Computed values

CsCl-type MnRh was studied in PBEsol, where its K_0 equals 206 GPa.

rhombohedral HfWCAl in R3m was studied in MACE-MPA-0 (machine-learned potential), where its volume equals 15 A^3/atom.

A sheet of InTe (+2% biaxial strain in its plane) was studied in PBE, where its E_vac − E_VBM equals 5.4 eV.

Within PBEsol, CsFe2SiAs in I4mm (+1.5% biaxial strain in the (001) plane, other dimensions held) is found to have a net magnetic moment μ of 0.5 Bohr magnetons per atom.

monoclinic Fe3Pt2Ni5 in C2/m ((001) biaxial strain, ε = +4.5%) was studied in PET-OMat-S (machine-learned potential), where its E_strained − E_unstrained equals 21.95 meV atom⁻¹ and its average in-plane stress (σ_xx + σ_yy)/2 (tensile > 0) equals 6.208 GPa.

β-hafnium nitride chloride was studied in PBE+D3(BJ), where its a-axis lattice constant equals 3.564 Å, its c-axis length equals 27.56 Å, its density equals 7.490 g/cm3 and its mean distance to the closest neighbouring atom equals 2.315 Å. Experiment gives it a = 3.577, c = 27.711 Å (single crystal, single-crystal X-ray diffraction).

GeSiO4 in Cmmm (at 3 GPa) was studied in PBE0@PBE, where its calculated bandgap equals 6.0 eV.

Fe7Ni in C2/m (+1.6% uniaxial strain along [100]) was studied in PET-OMat-S (machine-learned potential), where its volume equals 12 A^3/atom.

Within optB86b-vdW, tetragonal MnAu2 in I4/mmm ((001) biaxial strain, ε_∥ = +2.4%, ε_⊥ = 0) is found to have a net magnetic moment μ of 1.4 Bohr magnetons per atom. Measurements on unstrained MnAu2 (tetragonal, I4/mmm) find a saturation moment per atom of 1.13 μB (in a saturating field, field-induced ferromagnetic state, fields up to 300 kOe, pulsed-field magnetization).

Within rigid-ion Morse (force field), monoclinic SnGeSi2O8 in P2/m ((001) biaxial strain, ε = -1.2%) is found to have an E_strained − E_unstrained of 4.071 meV atom⁻¹ and an average in-plane stress (σ_xx + σ_yy)/2 (tensile > 0) of -5.817 GPa.

4H-SiC in P63mc (at 12 GPa, started as P63mc (form 1)) was studied in PW91, where its one-third of the trace of the high-frequency dielectric tensor equals 6.928. In experiments on SiC (4H, P63mc) at ambient pressure, the electronic permittivity is 6.78 (along c).

rhombohedral TlLuO2 in R-3m was studied in r2SCAN, where its wavenumber of the lowest-lying optical phonon at the Brillouin zone centre (negative if imaginary) equals 28.01 1/cm.

Within PBEsol, orthorhombic NiCdGa4Bi4 in C222 (at p = 3 GPa) is found to have a longest center-to-vertex distance in the Ni coordination polyhedron of 2.746 Å and a volume change of -4.849 %.

Within PBEsol, BaHfN2 in R3m is found to have a wavenumber of the lowest-lying optical phonon at the Brillouin zone centre (negative if imaginary) of 69.79 1/cm and a one-third of the trace of the high-frequency dielectric tensor of 7.154.

tetragonal GeSc2Se2Te2 in I-4m2 was studied in r2SCAN, where its volume equals 26 A^3/atom.

Within HSE06, tetragonal carbon dioxide in P4_2/mnm is found to have a calculated bandgap of 1.9 eV.

rock-salt titanium carbide in Fm-3m was studied in PBE, where its K_0 equals 250 GPa. Measurements on it find a bulk modulus of 242 GPa (cubic, polycrystal, 293 K).

monoclinic InGaO3 in C2/m (+3% biaxial strain in the (001) plane) was studied in PBEsol, where its E_strained − E_unstrained equals 17.88 meV atom⁻¹ and its average in-plane stress (σ_xx + σ_yy)/2 (tensile > 0) equals 7.736 GPa.

alpha-lithium aluminate in R-3m (at p = 3 GPa) was studied in PBE+D3, where its harmonic average of the effective mass of holes over crystal directions equals 1.721 mₑ.

Within LDA (VWN), trigonal NbReSSe3 in P3m1 is found to have an electronic density of states near the Fermi level (within about 0.2 eV) of 0.731 states/eV per atom and a largest single-site spin moment (m_max) of 0.000 μB.

Within r2SCAN, zinc-blende HgSe in F-43m is found to have a Poisson's ratio from the Hill-averaged bulk and shear moduli of 0.374, a polycrystalline P-wave velocity of 2.953 km/s, an aggregate shear-wave velocity V_S of 1.325 km/s and a Debye characteristic temperature from elastic data of 143.7 K. Measurements on it find a Poisson's ratio of 0.361 (isotropic average of measured elastic constants) and a Debye temperature of 151 K.

rhombohedral KLi6BiO6 in R-3m was studied in PBE, where its static dielectric constant ε_0 equals 11.

Within PET-OMAD-S (machine-learned potential), fcc palladium ((001) biaxial strain, ε_∥ = +2%, ε_⊥ = 0) is found to have an E_strained − E_unstrained of 13.75 meV atom⁻¹ and an average in-plane stress (σ_xx + σ_yy)/2 (tensile > 0) of 6.705 GPa.

Within PBEsol, rhombohedral GeSi7 in R3 ((0001) biaxial strain, ε = -1%) (remark: doubtful) is found to have an electronic density of states near the Fermi level (within about 0.2 eV) of 0.125 states/eV per atom.

Within r2SCAN, orthorhombic Ru2CoPtAl4 in Cmmm is found to have an enthalpy of formation of -0.8 eV atom⁻¹.

monoclinic MnTa2W2Cr in C2/m was studied in PET-OMat-S (machine-learned potential), where its K_0 equals 233 GPa.

tetragonal RbGaCuN2 in P-4m2 was studied in PBE (remark: doubtful: it includes the strain energy of another functional's geometry), where its enthalpy of formation equals 0.3 eV atom⁻¹.

HfZr3N4 in Cmmm (+1.12% shear strain between [100] and [001]) was studied in MS2, where its electronic density of states near the Fermi level (within about 0.2 eV) equals 0.331 states/eV per atom.

Within r2SCAN, tetragonal LiIn3As2Se2 in P-4m2 is found to have an electron effective mass m* of 0.08 mₑ.

orthorhombic HfWO5 in Pmm2 was studied in r2SCAN, where its volume equals 14 A^3/atom.

Within SevenNet-l3i5 (machine-learned potential), monoclinic Sn2GeSiO8 in C2/m is found to have a Voigt–Reuss–Hill shear modulus of 112.2 GPa, a polycrystalline Young's modulus (Hill) of 284.9 GPa, a Poisson's ratio from the Hill-averaged bulk and shear moduli of 0.270, a polycrystalline P-wave velocity of 7.664 km/s, an aggregate shear-wave velocity V_S of 4.301 km/s and a Debye characteristic temperature from elastic data of 648.0 K.

Within PBE, tetragonal Ba2CoSi2O7 in P-42_1m is found to have a net magnetic moment μ of 0.2 Bohr magnetons per atom.